DFT results

LDA gives B1 InN (under biaxial strain of +0.75% in the (001) plane) (remark: doubtful) a density of states within about 0.2 eV of the Fermi level of 0.016 states/eV per atom.
PBEsol predicts that NiCdGa4Bi4 (space group C222) has a volume of 23.9 Å³/atom.
PET-OMat-S (machine-learned potential) predicts that Ni₄SiGe₃ (space group Cm, #8) ([100] axis strained by -2.4%, remaining dimensions unchanged) has an energy relative to the unstrained cell of 4.719 meV/atom and a uniaxial stress, positive in tension of -4.855 GPa.
PBE gives Y₂LuScO₆ (space group P3m1, #156) a volume of 12.9 Å³/atom.
PBEsol gives SbTe (space group Fm-3m) an energy of formation of 0.00 eV/atom.
revPBE predicts that V₄Pd₂AlBi (space group Cm, #8) has a theoretical band gap of 0.00 eV.
PBE+D3(BJ) gives In₂PSb (space group R3m, #160) (remark: doubtful) a density of states within about 0.2 eV of the Fermi level of 0.043 states/eV per atom.
Measurements on unstrained HfO2 (monoclinic, P21/c) find a smallest direct gap of 5.61 eV (powder, 300 K, diffuse reflectance). PBE predicts that rutile HfO₂ (+3.6% biaxial strain parallel to (001), zero out-of-plane strain) has a theoretical smallest direct gap of 3.721 eV.
PBE predicts that In₆P₄SbAs (space group C2, #5) has a shortest distance from P to its first shell of neighbours of 2.588 Å and a longest distance from P to its first shell of neighbours of 2.619 Å.
PBEsol predicts that rutile TiO2 (space group P42/mnm) (+1.8% shear strain between [110] and [001]) (remark: doubtful) has a lowest optical phonon at the zone centre (negative if imaginary) of 79.77 cm⁻¹.
r2SCAN predicts that Sn₅Ge₇ (space group C2, #5) (under biaxial strain of +1.5% in the (010) plane) has a longest distance from Sn to its first shell of neighbours of 2.899 Å and a strain normal to the (010) plane of -0.937 %.
PBE+D4 predicts that Sr₂AlSbO₆ (space group Fm-3m, #225) (under uniaxial strain of +1.5% in the [110] direction) has a hole mass (harmonic mean over directions) of 0.980 m_e, an energy relative to the unstrained cell of 2.208 meV/atom and a uniaxial stress, positive in tension of 3.840 GPa.
HSE06@PBE gives Rb₂AgInCl₆ double perovskite (space group Fm-3m, #225) (at the lattice parameters of Cs₂AgInCl₆) a theoretical smallest direct gap of 2.261 eV.
PBEsol gives KSnAs (space group P6₃mc, #186) an elastic constant C33 of 39.51 GPa, an elastic constant C44 of 15.74 GPa, a Poisson's ratio (Hill average) of 0.245, a longitudinal speed of sound in a polycrystal of 3.460 km/s, a transverse speed of sound in a polycrystal of 2.010 km/s and an elastic Debye temperature of 211.4 K.
PBE gives Co₃NiSi₄ (space group R3, #146) (under 6 GPa) a theoretical band gap of 0.00 eV.
LDA predicts that WTaNbMo₃ (space group Cmm2, #35) has a density of states within about 0.2 eV of the Fermi level of 0.511 states/eV per atom.